Calculated properties

## tetragonal SrHfPd2 (P4/mmm, No. 123), (110) surface plane, 4.8 Å film
GGA-PBEsol results
work function: 2.96 eV

## orthorhombic Ba2CdSb2 (Ibam, No. 72), V_Ba^0 defect, 30-atom cell
HSE06 hybrid DFT results
calculated widest gap near the Fermi level: 0.916 eV
calculated gap between filled and empty levels: 0.000 eV

## monoclinic Ag2Cu7 (C2/m, No. 12), N_i^0 defect, 27-atom cell
HSE06 hybrid DFT results
density of states within about 0.4 eV of the Fermi level: 0.212 states/eV per atom

## Ca6TiO8 (Fm-3m), neutral O vacancy (5-fold site), 30-atom cell, from the pure elements
GGA-PBEsol results
formation energy: 6.48 eV

## orthorhombic TaNb5Mo6 (Immm, No. 71)
MACE-MPA-0 (machine-learned potential) results
bulk modulus: 257 GPa

## monoclinic Mg3CdSn2O6 (Pm, No. 6), Cu_Sn defect (4-fold site), 1 in 4
HSE06 hybrid DFT results
calculated widest gap near the Fermi level: 1.966 eV
calculated gap between filled and empty levels: 1.966 eV
net spin moment of the cell: 1 μB
largest spin moment on one atom: 0.707 μB

## Fr2WOCl5 (I4mm), N substituting for O, 1 in 4
HSE06 hybrid DFT results
remark: doubtful: it includes the strain energy of another functional's geometry
substitution energy: 2.79 eV

## monoclinic Hf3Zr2S8Te2 (Cm, No. 8)
HSE06+D3 results
calculated band gap: 0.53 eV

## orthorhombic Sc2InAlN4 (Cmmm, No. 65), Mg_Al defect, 1 in 6
optB86b-vdW results
calculated widest gap near the Fermi level: 0.950 eV
calculated gap between filled and empty levels: 0.000 eV

## Sc6Ge2PS3 (P-1), Se substituting for S (site 1 of 2), 1 in 9
GAM results
density of states within about 0.4 eV of the Fermi level: 0.291 states/eV per atom

## trigonal Ge3Si7C2 (P3m1, No. 156), In_Ge defect (next to 1 Ge and 3 Si), 1 in 12
r2SCAN meta-GGA results
lattice constant a: 3.634 Å
lattice constant c: 18.36 Å
mean distance from the doped site to its 4 nearest neighbours: 2.477 Å
change in volume per atom: 0.923 %

## tetragonal FeCoPtNi (I-4m2, No. 119), (100) surface plane, 7.3 Å film
r²SCAN+rVV10 results
remark: doubtful: it includes the strain energy of another functional's geometry
surface energy: 2.74 J/m²

## cubic MgO2
optB88-vdW results
calculated widest gap near the Fermi level: 4.293 eV
calculated gap between filled and empty levels: 4.293 eV
measured: MgO2 (Pa-3): optical gap = 4.41 eV (nanostructure, UV-Vis absorption)

## rhombohedral Sc4PtCu2Ga (R-3m, No. 166), W_Sc defect (14-fold site), 1 in 16
HSE06 hybrid DFT results
density of states within about 0.4 eV of the Fermi level: 0.485 states/eV per atom

## ThCuAsO (P4/nmm), (100) surface, 3.9 Å film
HSE06 hybrid DFT results
ionization potential: 3.93 eV

## cubic LiScPdSn (F-43m, No. 216), (110) surface plane, 9.1 Å film
PET-OMAD-S (machine-learned potential) results
surface energy: 1.17 J/m²